Computed values

InSnVBr6 (space group P312), Cd_In, 1/6 substitution
functional: PBEsol
calculated maximum gap around the Fermi energy: 0.459 eV
calculated electronic gap between occupied and empty levels: 0.000 eV

LiAcSbH (space group P3m1)
functional: DD-r²SCANH
calculated maximum gap around the Fermi energy: 2.207 eV
calculated electronic gap between occupied and empty levels: 2.207 eV

NiF4 (space group P-1)
functional: HSE12
calculated maximum gap around the Fermi energy: 6.221 eV
calculated electronic gap between occupied and empty levels: 6.221 eV
maximum local spin moment: 1.811 Bohr magnetons

orthorhombic CuGeO3 (space group Pmma), Ni_Cu, 1/6 substitution
functional: HSE06
remark: not the ground state
calculated maximum gap around the Fermi energy: 3.148 eV
calculated electronic gap between occupied and empty levels: 3.148 eV
total magnetization of the cell: 7 Bohr magnetons
maximum local spin moment: 1.747 Bohr magnetons
measured: undoped CuGeO3 (orthorhombic chain germanate, Pmma): band gap = 3.5 eV (optical absorption)

LiBaSb (space group P63/mmc)
functional: HISS
calculated maximum gap around the Fermi energy: 1.321 eV
calculated electronic gap between occupied and empty levels: 1.321 eV

In3GaAl4As8 (space group Cm)
functional: HSE06
calculated maximum gap around the Fermi energy: 1.474 eV
calculated electronic gap between occupied and empty levels: 1.474 eV

NbVO5 (space group Pnma), Br substituting for O (site 3 of 4), 1 in 20
functional: B3LYP
remark: doubtful: a hybrid seldom loses a moment, so this one has probably kept a false state from its start
calculated maximum gap around the Fermi energy: 3.127 eV
calculated electronic gap between occupied and empty levels: 0.000 eV
total magnetization of the cell: 0.000 Bohr magnetons
maximum local spin moment: 0.006 Bohr magnetons

Sr3SiO (space group Pnma)
functional: r²SCANh
calculated maximum gap around the Fermi energy: 0.890 eV
calculated electronic gap between occupied and empty levels: 0.890 eV
measured: band gap = 0.84 eV (powder, diffuse reflectance)

LiCaCl3 (space group R3c)
functional: r2SCAN
calculated maximum gap around the Fermi energy: 6.578 eV
calculated electronic gap between occupied and empty levels: 6.578 eV

ordered Zn0.5Cd0.5Te (space group R3m)
functional: vdW-DF-cx
calculated maximum gap around the Fermi energy: 0.799 eV
calculated electronic gap between occupied and empty levels: 0.799 eV

CdZnGeO4 (space group Cmcm)
functional: HSE06
calculated maximum gap around the Fermi energy: 3.078 eV
calculated electronic gap between occupied and empty levels: 3.078 eV

LiBeAs (space group P63mc), neutral Be-on-Li antisite, 72-atom cell
functional: HSE06
calculated maximum gap around the Fermi energy: 0.421 eV
calculated electronic gap between occupied and empty levels: 0.421 eV
total magnetization of the cell: 1 Bohr magnetons
maximum local spin moment: 0.215 Bohr magnetons

CdHg2S3 (space group C2), Cu_i[0], periodic cell with 24 atoms
functional: HSE06+D3(BJ)
calculated maximum gap around the Fermi energy: 1.045 eV
calculated electronic gap between occupied and empty levels: 0.000 eV

BSF (space group Amm2), Cl_S, 1/8 substitution
functional: rVV10
remark: doubtful: the moment doesn't fit the electron count, so bands are partly filled on this k-mesh
calculated maximum gap around the Fermi energy: 2.237 eV
calculated electronic gap between occupied and empty levels: 0.000 eV

FeVO4 (space group I-4m2), Sn_V, 1/4 substitution
functional: DD-RSH-CAM
calculated maximum gap around the Fermi energy: 4.207 eV
calculated electronic gap between occupied and empty levels: 0.821 eV
total magnetization of the cell: 1 Bohr magnetons
maximum local spin moment: 4.123 Bohr magnetons
measured: undoped FeVO4 (phase I, P-1): band gap = 2.1 eV

Mg2CdZn3S6 (space group Cm), Cd_i[0], periodic cell with 24 atoms
functional: r2SCAN
calculated maximum gap around the Fermi energy: 1.316 eV
calculated electronic gap between occupied and empty levels: 1.001 eV

HgO (space group P3221), Bi substituting for Hg, 1 in 12
functional: mBJ
calculated maximum gap around the Fermi energy: 1.494 eV
calculated electronic gap between occupied and empty levels: 0.000 eV
measured: undoped HgO (Pnma): band gap = 2.2 eV (at an unstated temperature)

AgHgPS4 (space group Pc)
functional: SCAN0
calculated maximum gap around the Fermi energy: 3.396 eV
calculated electronic gap between occupied and empty levels: 3.396 eV
measured: band gap = 2.63 eV (optical band gap)

In6AlN7 (space group R3m), Ga substituting for Al, 1 in 4
functional: r²SCAN0
calculated maximum gap around the Fermi energy: 1.716 eV
calculated electronic gap between occupied and empty levels: 1.716 eV

ordered Cd0.125Zn0.875S (space group Pm), In_Zn (site 4 of 7), 1/14 substitution
functional: vdW-DF3-opt1
calculated maximum gap around the Fermi energy: 1.246 eV
calculated electronic gap between occupied and empty levels: 0.000 eV

SrGe2O5 (space group C2/c)
functional: DD-r²SCANH
calculated maximum gap around the Fermi energy: 5.797 eV
calculated electronic gap between occupied and empty levels: 5.797 eV

Sr2ZrTiO6 (space group I4/m), neutral O vacancy (4-fold site), 30-atom cell
functional: HSEsol
remark: doubtful: the moment doesn't fit the electron count, so bands are partly filled on this k-mesh
calculated maximum gap around the Fermi energy: 2.282 eV
calculated electronic gap between occupied and empty levels: 0.000 eV
total magnetization of the cell: 1.495 Bohr magnetons
maximum local spin moment: 0.355 Bohr magnetons

H4CdCN2OCl2 (space group P-1)
functional: r²SCAN+D3(BJ)
calculated maximum gap around the Fermi energy: 3.989 eV
calculated electronic gap between occupied and empty levels: 3.989 eV

MgVO3 (space group Cmcm), Cd substituting for V, 1 in 8
functional: DD-RSH-CAM
calculated maximum gap around the Fermi energy: 5.475 eV
calculated electronic gap between occupied and empty levels: 5.475 eV
total magnetization of the cell: 5 Bohr magnetons
maximum local spin moment: 0.835 Bohr magnetons

thoreaulite (Ta2SnO6)
functional: r2SCAN
calculated maximum gap around the Fermi energy: 2.447 eV
calculated electronic gap between occupied and empty levels: 2.447 eV

CuFeCl3Br (space group P1), Ni_Fe, 1/4 substitution
functional: TPSSh
calculated maximum gap around the Fermi energy: 1.034 eV
calculated electronic gap between occupied and empty levels: 1.034 eV
total magnetization of the cell: 2 Bohr magnetons
maximum local spin moment: 3.813 Bohr magnetons

In2Ga2Al3Sb7 (space group P1), Ga_In[0] (site 1 of 2), periodic cell with 28 atoms
functional: MVS
calculated maximum gap around the Fermi energy: 1.572 eV
calculated electronic gap between occupied and empty levels: 1.572 eV

stannite-type Cu2ZnSnS4, Cd_Zn, 1/4 substitution
functional: HSE06
calculated maximum gap around the Fermi energy: 1.193 eV
calculated electronic gap between occupied and empty levels: 1.193 eV

Ga6P4AsSb (space group P3m1)
functional: HSE06
calculated maximum gap around the Fermi energy: 0.600 eV
calculated electronic gap between occupied and empty levels: 0.600 eV

CuBC4N4 (space group P-43m)
functional: PBEsol
calculated maximum gap around the Fermi energy: 3.314 eV
calculated electronic gap between occupied and empty levels: 3.314 eV

CsCaI3 (space group R-3c), I_i[0], periodic cell with 30 atoms
functional: r²SCAN+rVV10
remark: doubtful: the cell, or its vacuum, may be too small for this result
calculated maximum gap around the Fermi energy: 2.869 eV
calculated electronic gap between occupied and empty levels: 0.665 eV

Cs2Ca2PAs (space group P4mm), Ag_Ca, 1/8 substitution
functional: r²SCAN+D4
calculated maximum gap around the Fermi energy: 1.317 eV
calculated electronic gap between occupied and empty levels: 0.159 eV